Simulation summary

| Compound | Symmetry | System | Theory | Remark | Result | measured |
|---|---|---|---|---|---|---|
| monoclinic Ge3Si3N8 | Pm, No. 6 | under uniaxial strain of -2.25% in the [010] direction | HSE06@PBE | - | calculated band gap 4.93 eV | - |
| zinc-blende ScN | F-43m | - | DFT-PBEsol | - | mean electronic relative permittivity 6.751 | ScN (Fm-3m): electronic permittivity 8.3 (film, spectroscopic ellipsometry) |
| trigonal CsAu3Se2 | P-3m1, No. 164 | cell parameters taken from CsAu3S2 | MACE-MPA-0 (machine-learned potential) | - | elastic constant C44 4.91 GPa; Poisson's ratio (Hill average) 0.314; longitudinal speed of sound in a polycrystal 1.272 km/s; transverse speed of sound in a polycrystal 0.663 km/s; elastic Debye temperature 68.22 K | - |
| ScAl3O6 | Cm | - | DFT-PBEsol | - | energy of formation -3.20 eV/atom | - |
| WTe2 | - | 2D sheet, +1% in-plane biaxial strain | PET-OMAD-S (machine-learned potential) | - | lowest optical phonon at the zone centre (negative if imaginary) 119.6 cm⁻¹ | - |
| GeTiO4 | Cmmm | - | PET-MAD-S 1.6 (machine-learned potential) | - | shear modulus (Hill average) 133.3 GPa; Young's modulus (Hill average) 334.5 GPa; Poisson's ratio (Hill average) 0.255; longitudinal speed of sound in a polycrystal 8.855 km/s; transverse speed of sound in a polycrystal 5.080 km/s; elastic Debye temperature 782.8 K | - |
| orthorhombic Y5Ni5Ga | Cmcm, No. 63 | - | DFT-PBE | - | energy of formation -0.49 eV/atom | - |
| cubic SrHfO3 | Pm-3m | - | PET-MAD-S 1.6 (machine-learned potential) | - | bulk modulus 167 GPa | - |
| Cd2PCl | - | 2D sheet, uniaxial strain of +0.8% in the sheet plane, transverse to the shortest primitive vector | PBE+D3 | doubtful: the gap is so narrow that the bands may be crossed or inverted | calculated smallest direct gap 0.111 eV | - |
| chalcopyrite CuAlTe2 | - | - | DFT-PBEsol | - | calculated smallest direct gap 1.144 eV | band gap 2.06 eV (approximate) |
| orthorhombic Mn2PAs | Pmn21, No. 31 | biaxially strained by +3% in the (001) plane | DFT-PBEsol | - | longest distance from As to its first shell of neighbours 2.853 Å; strain normal to the (001) plane -2.237 % | - |
| tetragonal Sr2NbSnO6 | I4/m, No. 87 | - | DFT-r2SCAN | - | calculated band gap 0.00 eV | - |
| trigonal LaLuO3 | P3m1, No. 156 | under an applied pressure of 16 GPa | PBE+D3(BJ) | - | volume 12.9 Å³/atom | - |
| defect chalcopyrite CdGa2Se4 | - | biaxially strained by +1.5% in the (001) plane | DFT-HSE06 | - | calculated band gap 2.39 eV | unstrained CdGa2Se4 (I-4): band gap 2.43 eV |
| rutile SnO2 | - | under uniaxial strain of -3% in the [001] direction | PET-OMat-S (machine-learned potential) | - | volume 12.5 Å³/atom | unstrained SnO2 (P42/mnm): volume 11.92 Å³/atom (diffraction) |
| rhombohedral In6PAs4Sb | R3, No. 146 | under uniaxial strain of -0.5% in the [1-100] direction | DFT-PBE | - | mean transverse strain 0.146 % | - |
| rhombohedral InAlAsSb | R3m, No. 160 | shear strain of +4.5% between the [0001] and [11-20] directions | DFT-PBEsol | - | mean distance to the nearest neighbour 2.605 Å; shortest distance from Al to its first shell of neighbours 2.562 Å; longest distance from Al to its first shell of neighbours 2.658 Å | - |
| rhombohedral Zn2SnGeO6 | R3, No. 146 | biaxially strained by +0.8% in the (10-10) plane | DFT-PBEsol | - | lattice constant c 13.69 Å; density 6.586 g/cm³; mean distance to the nearest neighbour 1.947 Å; shortest distance from Sn to its first shell of neighbours 2.041 Å; longest distance from Sn to its first shell of neighbours 2.138 Å; strain normal to the (10-10) plane -0.633 % | - |
| trigonal AuNiPdSn | P3m1, No. 156 | - | DFT-r2SCAN | doubtful: it includes the strain energy of another functional's geometry | energy of formation 0.19 eV/atom | - |
| MnLi | Pm-3m | - | PET-OMat-S (machine-learned potential) | - | volume 14.6 Å³/atom | - |
| tetragonal In2PAs | P-4m2, No. 115 | under an applied pressure of 1 GPa | GFN1-xTB (tight binding) | without LO-TO splitting | top optical phonon 337 cm-1 | - |
| rhombohedral Ga7P4As3 | R3, No. 146 | - | DFT-PBEsol | - | lattice constant a 10.35 Å; lattice constant c 9.579 Å; density 4.695 g/cm³; mean distance to the nearest neighbour 2.375 Å; shortest distance from P to its first shell of neighbours 2.357 Å; longest distance from P to its first shell of neighbours 2.374 Å | - |
| orthorhombic Pd5In3 | Pbam, No. 55 | biaxially strained by +1% in the (010) plane | DFT-PBE | - | volume 17.4 Å³/atom | unstrained Pd5In3 (Pbam): volume 16.35 Å³/atom (diffraction) |
| cubic Sr2CuSbO6 | Fm-3m, No. 225 | - | DFT-PBE | doubtful: it includes the strain energy of another functional's geometry | energy of formation -1.75 eV/atom | - |